Simulation summary

[r2SCAN+SOC] ScHf2Zr4 (R-3m): density of states within about 0.2 eV of the Fermi level = 0.922 states/eV per atom
[optPBE-vdW] TiNbZnSn (Pmmm), neutral V_Nb center, calculated in a cell of 32 atoms: density of states within about 0.4 eV of the Fermi level = 0.582 states/eV per atom
[PBEsol] calcium metatantalate (C2/m): volume = 13.7 Å³ per atom [experimental value: CaTa2O6 (Pnma): volume 12.41 Å³/atom (diffraction)]
[HSE12s] LaRhSn2 (Cmcm): calculated band gap = 0.00 eV
[PBEsol] silver aluminum selenide (P4_2/m): calculated smallest direct gap = 2.787 eV [experimental value: AgAlSe2 (chalcopyrite, I-42d): band gap 2.55 eV]
[PBEsol] Pt2Cu2Al (R-3m), neutral Cu vacancy, 35-atom cell, from the pure elements: defect formation energy = 1.22 eV
[PET-OMat-S (machine-learned potential)] CaMgY2Au4 (R-3m), Cd substituting for Ca, 1 in 4: substitution energy = 0.42 eV
[HISS+SOC] (100)-oriented La2Pd2Cu surface (Immm), 4.5 Å thin film (remark: doubtful: it includes the strain energy of another functional's geometry): surface energy = 0.97 J/m²
[optB86b-vdW] ordered RuSi0.125Ge0.875 (R3) (remark: doubtful: it includes the strain energy of another functional's geometry): energy of mixing from RuSi and RuGe in the P213 structure = 5.960 meV/atom
[HSE06] Y2RuPt3Ga4 (P-4m2), neutral V_Ga center (site 1 of 3), calculated in a cell of 30 atoms: density of states within about 0.4 eV of the Fermi level = 0.380 states/eV per atom
[N12] (100)-oriented Pd2Au3In8 surface (Cmmm), 9.2 Å thin film: calculated band gap = 0.00 eV
[PBEsol] Sc2IrAg (Fm-3m), neutral Ag_Sc center, pure-element reservoirs, 32-atom supercell (remark: doubtful): defect formation energy = 1.43 eV
[HSEsol] Nb2WS4Se2, two-dimensional (2D) nanosheet (remark: doubtful): work function = 6.29 eV
[r2SCAN+D3(BJ)] (100)-oriented Ag2Ga2SSe3 surface (C2), 5.4 Å thin film: ionization potential = 6.22 eV
[r2SCAN+rVV10] Ti3VRu8Ni4 (I4/mmm): calculated band gap = 0.00 eV
[r²SCAN] AgHg2GaS4 (I-42m): elastic constant C33 = 73.34 GPa, elastic constant C44 = 23.20 GPa, Poisson's ratio (Hill average) = 0.375, longitudinal speed of sound in a polycrystal = 3.726 km/s, transverse speed of sound in a polycrystal = 1.666 km/s, elastic Debye temperature = 194.6 K